{"compound": "ordered Cd0.125Zn0.875Se0.25Te0.75", "space_group": "No. 25", "system": "(010) biaxial strain, ε = -1.6%", "method": "r2SCAN", "E_strained − E_unstrained [meV/atom]": 4.358, "average in-plane stress (tensile positive) [GPa]": -1.583}
{"compound": "Cl4O2Rb2Ru", "space_group": "No. 139", "method": "r2SCAN+D3(BJ)", "remark": "without LO-TO splitting", "highest Γ-point phonon frequency [cm⁻¹]": 909}
{"compound": "BiSbSeTe2", "space_group": "No. 12", "method": "r2SCAN+D3(BJ)", "CBM effective mass [m0]": 0.11}
{"compound": "OTeZr", "space_group": "No. 129", "method": "r2SCAN", "lowest q = 0 optical phonon frequency ν_opt (minus sign if imaginary) [cm⁻¹]": 69.75, "Tr(κL)/3 at 300 K [W/m-K]": 9.353, "lattice thermal conductivity κ⊥ (normal to c) at 300 K [W/m-K]": 13.36, "lattice thermal conductivity (κxx + κyy + κzz)/3 at 300 K with one isotope per element [W/m-K]": 9.527}
{"compound": "CaH6IrNa", "space_group": "No. 216", "method": "RPA@r2SCAN", "E_f [eV/atom]": -0.6}
{"compound": "Ni3O6Pt", "space_group": "No. 146", "system": "(0001) biaxial strain, ε = +1%", "method": "PBEsol", "net magnetic moment μ [μB/atom]": 0.0}
{"compound": "F6LuNaRb2", "space_group": "No. 87", "method": "PBEsol", "Voigt–Reuss–Hill shear modulus [GPa]": 17.31, "Young's modulus (Voigt–Reuss–Hill average) [GPa]": 45.09, "elastic stiffness c11 [GPa]": 61.78, "elastic stiffness c12 [GPa]": 25.90, "elastic stiffness c13 [GPa]": 24.35}
{"compound": "Cs2OsO2Br4", "space_group": "C2/m", "method": "BEEF-vdW", "hole effective mass (harmonic mean over directions) [m0]": 3.206}
{"compound": "Pt4Pd4ZnAg", "space_group": "C2/m", "method": "PBEsol", "cell volume per atom [Å³/atom]": 15}
{"compound": "AgAu2F2S", "space_group": "No. 71", "method": "HSE06", "calculated E_gap [eV]": 0.0}
{"compound": "antiferrodistortive O3SrTi", "method": "HSE06", "calculated E_gap [eV]": 3.4, "expt.": "band gap = 3.26 eV (perovskite, single crystal, 3 K, optical absorption)"}
{"compound": "CGeSi6", "space_group": "R3m", "method": "PBEsol", "E_f [eV/atom]": 0.2}
{"compound": "Cu2S3Si", "space_group": "No. 44", "system": "(010) biaxial strain, ε = -1.5%", "method": "MS0", "E_strained − E_unstrained [meV/atom]": 4.985, "average in-plane stress (tensile positive) [GPa]": -2.514}
{"compound": "spinel MgO4V2", "system": "uniaxially strained by +1.6% along [001], zero transverse strain", "method": "PBEsol+SOC", "remark": "not the ground state", "net magnetic moment μ [μB/atom]": 0.6}
{"compound": "NbPt3Ru6Ta2", "space_group": "No. 12", "method": "PBEsol", "E_f [eV/atom]": -0.4}
{"compound": "BaF4Hg", "space_group": "No. 123", "method": "AK13", "imaginary part of the refractive index at 193 nm": 0.668, "long-wavelength refractive index n∞ averaged over polarisation directions": 1.615, "linear birefringence (e-ray index minus o-ray index)": -0.024}
{"compound": "BiPb2Sr", "space_group": "No. 123", "method": "sX-LDA", "Fermi-surface average of vF [10⁵ m/s]": 6.404}
{"compound": "CoGe4", "space_group": "No. 68", "method": "MACE-MPA-0 (machine-learned potential)", "remark": "doubtful", "cell volume per atom [Å³/atom]": 17}
{"compound": "Fe5Ni", "space_group": "No. 123", "system": "+3% axial strain in the [001] direction", "method": "LDA+SOC", "remark": "not the ground state", "net magnetic moment μ [μB/atom]": 2.1}
{"compound": "Cd2Zn3S2Se3", "space_group": "R3m", "system": "+1% biaxial strain in the (11-20) plane", "method": "HSE06", "lowest q = 0 optical phonon frequency ν_opt (minus sign if imaginary) [cm⁻¹]": 31.88}
{"compound": "Lu2AlSi2", "space_group": "Immm", "method": "PBEsol", "cell volume per atom [Å³/atom]": 19, "expt.": "volume = 19.07 Å³/atom (diffraction)"}
{"compound": "thortveitite-type In2O7Si2", "system": "uniaxially strained by -2.4% along [010], zero transverse strain", "method": "r2SCAN", "remark": "without LO-TO splitting", "highest Γ-point phonon frequency [cm⁻¹]": 1158, "expt.": "unstrained In2O7Si2 (C2/m): highest zone-centre phonon = 1175 cm⁻¹ (infrared spectroscopy)"}
{"compound": "Al3As2P", "space_group": "No. 119", "method": "GFN1-xTB (tight binding)", "cell volume per atom [Å³/atom]": 22}
{"compound": "ordered Hg0.75Cd0.25Se", "space_group": "No. 160", "method": "HSE06", "remark": "doubtful: it includes the strain energy of another functional's geometry", "E_f [eV/atom]": -0.4}
{"compound": "BiNaO6Ti2", "space_group": "No. 12", "method": "PBEsol", "calculated minimum direct energy gap [eV]": 2.851, "expt.": "BiNaO6Ti2 (alloy, R3c): band gap = 3.26 eV (diffuse reflectance)"}
{"compound": "CoCuHf2", "space_group": "No. 225", "method": "AM05", "D(E) averaged from about 0.2 eV below to about 0.2 eV above EF [states/eV per atom]": 0.826, "Fermi-surface average of vF [10⁵ m/s]": 3.291}
{"compound": "Ba2AuSi", "space_group": "R3m", "method": "AM05", "E_f [eV/atom]": -0.5}
{"compound": "Ru3Si", "space_group": "No. 123", "method": "MACE-MPA-0 (machine-learned potential)", "cell volume per atom [Å³/atom]": 13}
{"compound": "ordered LiIn0.5Ga0.5S2", "space_group": "No. 82", "method": "PBEsol", "static εr": 8}
{"compound": "Fe2Na2OTe2", "space_group": "No. 139", "system": "in the unit cell of Na2Fe2OSe2", "method": "r2SCAN", "D(E) averaged from about 0.2 eV below to about 0.2 eV above EF [states/eV per atom]": 0.329, "degree of spin polarisation around EF [%]": -57.43, "largest atomic spin magnetic moment [Bohr magnetons]": 3.366}
{"compound": "ordered Hf0.75Zr0.25O2", "space_group": "No. 115", "system": "(100) in-plane biaxial strain of -2.25%, no out-of-plane cell relaxation", "method": "PBE0-1/3", "calculated E_gap [eV]": 7.6}
{"compound": "Ga3LaNi", "space_group": "No. 107", "method": "r2SCAN", "D(E) averaged from about 0.2 eV below to about 0.2 eV above EF [states/eV per atom]": 0.468, "intraband plasma frequency ωp (isotropic average) [eV]": 4.799, "ħω_p,ab [eV]": 4.934, "ωp ∥ c [eV]": 4.518, "directionally averaged resistivity–mean free path product [10⁻¹⁶ Ω m²]": 13.08, "bulk resistivity × MFP, basal plane [10⁻¹⁶ Ω m²]": 12.49}